PBEsol gives PdPtNi2 (P2/m) a net magnetization of 0.5 μ_B/atom.
r2SCAN predicts that Al2GaP2As (P3m1) has a computed bandgap energy of 1.5 eV.
EAM (force field) gives Fe6PtPd5 (P4/mmm) (-2.4% uniaxial strain along [100]) a V/N of 13 A^3/atom.
PBEsol predicts that BeSnCTe (R3m) (remark: doubtful: it includes the strain energy of another functional's geometry) has a formation energy from the elements of 0.7 eV/atom.
r2SCAN predicts that Ag2CuHgAs2S6 (P1) has a formation energy from the elements of -0.2 eV/atom.
PBEsol gives NaAg2BN2 (I4/mmm) a formation energy from the elements of 0.1 eV/atom.
PET-OMAD-S (machine-learned potential) gives RbLaAl2As2 (Pm) a V/N of 32 A^3/atom.
PET-OMat-S (machine-learned potential) gives MgAgN (F-43m) a formation energy from the elements of 0.2 eV/atom.
PBE predicts that rock salt AgCl (-1.5% biaxial strain in the (110) plane) has a V/N of 22 A^3/atom. Experimentally, unstrained AgCl (Fm-3m) has a volume of 21.33 Å³/atom (diffraction).
GW (G0W0 from PBE) predicts that monoclinic NaOH (P21/m) (-3% uniaxial strain along [100]) has a computed bandgap energy of 5.6 eV.
PBE predicts that TaV2MoSe6 (R3) (+2.25% biaxial strain in the (0001) plane) (remark: doubtful: the smearing may have much effect on the result) has a net magnetization of 0.3 μ_B/atom.
r2SCAN predicts that IrO2 (P42/mnm) has a lattice constant a of 4.487 Å, a c-axis lattice parameter of 3.162 Å, a crystallographic density D_x of 11.70 g/cm3, a ⟨d_NN⟩ of 1.958 Å and a shortest Ir–X distance (X any atom) of 1.958 Å. Measurements on it find a = 4.49, c = 3.14 Å (rutile) and a density of 11.7 g/cm³ (tetragonal, 298 K).